RuSnTa in F-43m was studied in DFT (r2SCAN), where its density equals 11.27 g/cm³, its cohesive energy equals 5.98 eV/atom and its states at Fermi level equals 1.697 per eV per atom. Ba9Sr11O20 in R-3m was studied in DFT (r2SCAN), where its volume equals 18.9 Å³ per atom. Within DFT (r2SCAN), BaGeMn in P4/nmm is found to have a largest atomic moment of 4.08 μB, a magnetisation of 0.00 T, a size of the spin polarisation at Fermi level of 0.0 % and a lead of parallel spins over the best other order of -233 meV per magnetic atom. As measured, it has an ordered moment of 3.7 μB (powder, for Mn, neutron diffraction). Within r2SCAN+U, K2Mn2O7Zn in P-42_1m is found to have a largest atomic moment of 1.45 μB, a magnetisation of 0.00 T and a lead of parallel spins over the best other order of -5 meV per magnetic atom.